DFT results

| Compound | Space group | System | experiment | Functional | Result |
|---|---|---|---|---|---|
| TaNb4N5 | C2/m | at 5 GPa | - | optB88-vdW | volume per atom 10.8 Å^3/atom |
| intermetallic NiFe | Pm-3m, #221 | at 5 GPa | Fe0.5Ni0.5 (alloy, Fm-3m) at ambient pressure: saturation moment per atom = 1.65 μB (magnetisation) | LAK | magnetic moment 1.92 μB per atom |
| D022 titanium trialuminide | - | - | formation enthalpy = -34 kcal/mol | DFT-PBE | formation energy per atom -0.40 eV per atom |
| PbSi2S | Cm, #8 | - | - | DFT-PBE | D(E) averaged from about 0.4 eV below to about 0.4 eV above E_F 0.278 states/eV per atom |
| Ba2ZrTiO6 (barium zirconium titanium oxide) | P4/mmm, #123 | +2.4% biaxial strain in the (001) plane | unstrained Ba2ZrTiO6 (alloy, Pm-3m): band gap = 3.3 eV (diffuse reflectance) | DFT-PBEsol | computed E_g 2.07 eV |
| KLaRu2O6 (potassium lanthanum ruthenium oxide) | P4/mmm, #123 | - | - | DFT-PBE | D(E) averaged from about 0.2 eV below to about 0.2 eV above E_F 0.700 states/eV per atom; spin polarisation in the vicinity of the Fermi level 11.79 %; largest on-site spin moment 0.326 μB |
| W2MoS9 (tungsten molybdenum sulfide) | Cmmm, #65 | - | - | DFT-PBEsol | mass density 3.817 g/cc; ⟨d_NN⟩ 2.320 angstrom; lattice parameter a 9.033 angstrom; length of lattice vector b 15.63 angstrom; lattice constant c 4.635 angstrom; avg. NN distance at the S site (2 neighbors) 2.324 angstrom |
| Sr2TiTaO6 (strontium titanium tantalum oxide) | P4/mmm, #123 | - | - | DFT (LDA) | volume per atom 12.1 Å^3/atom |